Q: What does PET-OMat-S (machine-learned potential) give for orthorhombic NbWMo in Fmm2, orthorhombic (biaxially strained by +3.6% in the (001) plane)?
A: The volume is 17.3 Å³/atom.

Task: estimate the PET-MAD-S 1.6 (machine-learned potential) result for tetragonal LiLaSb₂ in P4/nmm, tetragonal (biaxially strained by -1.5% in the (001) plane).
Answer: volume 26.4 Å³/atom

Task: estimate the DFT (PBE) result for cubic perovskite yttrium orthoaluminate in Pm-3m, cubic.
Answer: volume 10.2 Å³/atom
Experimentally, YAlO3 (P63/mmc) has a volume of 12.34 Å³/atom (diffraction).

Task: estimate the DFT (PBEsol) result for Pb6Ge5Sn in P3m1.
Answer: volume 26.6 Å³/atom

Task: estimate the GFN1-xTB (tight binding) result for orthorhombic B₃P₂N in Cmc2₁, orthorhombic.
Answer: volume 9.8 Å³/atom

Task: estimate the MACE-MPA-0+D3(BJ) (machine-learned potential) result for trigonal W₂Mo₂S₃Se₅ in P3m1, trigonal (biaxially strained by -1% in the (0001) plane).
Answer: volume 19.2 Å³/atom

Task: estimate the MACE-MPA-0 (machine-learned potential) result for orthorhombic CrFeNi₂ in Pmmm, orthorhombic.
Answer: volume 11.4 Å³/atom

Q: What does WC give for orthorhombic CaZnAsI in Pmm2, orthorhombic?
A: The volume is 33.0 Å³/atom.